Calculated properties

full-Heusler FeCo2Al
functional: WC
mean density of states in a window of roughly ±0.4 eV centred on EF: 0.448 states/eV per atom
spin polarization around the Fermi energy: -2.20 %
maximum spin magnetic moment on a single atom: 2.725 Bohr magnetons
expt.: CoFe0.5Al0.5 (Pm-3m): ordered moment = 2.68 μB (film, 10 nm, for Fe, 300 K, XMCD sum rules)

chalcopyrite MgSiP2 [I-42d]
functional: r2SCAN meta-GGA
conduction-band effective mass: 0.35 m₀